Calculated properties

Calculations on SnSi6C (P3m1) (at 5 GPa) with PBEsol yield a lattice constant a of 3.651 Å, a lattice constant c of 12.50 Å, a density of 3.442 g/cm³, a mean distance to the nearest neighbour of 2.232 Å, a shortest distance from C to its first shell of neighbours of 2.156 Å and a longest distance from C to its first shell of neighbours of 2.172 Å. Calculations on Y4MnFeZn2C2 (I4/mmm) with PBEsol+SOC yield a magnetic moment of 0.04 μB per atom. Calculations on Nb2Mo4IrPt (Pm) with r²SCAN yield a density of states within about 0.2 eV of the Fermi level of 1.023 states/eV per atom. With LDA, we obtain for CaAuAl (P4/nmm) a volume of 21.0 Å³ per atom. Calculations on CuNbO3 (C2/m) with HSE06 (remark: without LO-TO splitting) yield a highest zone-center phonon of 926 cm⁻¹. With SCAN, we obtain for Sr4BeCdP2As2 (Pm) a calculated band gap of 0.71 eV. Calculations on w-BN (P63mc) with PET-MAD-S 1.6 (machine-learned potential) yield a volume of 5.9 Å³ per atom. In experiments on BN (F-43m), the volume is 5.91 Å³/atom (diffraction). With PBEsol, we obtain for MgScWO4 (Imma) a density of states within about 0.4 eV of the Fermi level of 0.310 states/eV per atom, a shear modulus (Hill average) of 54.77 GPa, a Young's modulus (Hill average) of 149.7 GPa, a highest zone-centre vibration of the computed cell of 676.5 cm⁻¹, a Poisson's ratio (Hill average) of 0.367 and a longitudinal speed of sound in a polycrystal of 6.246 km/s.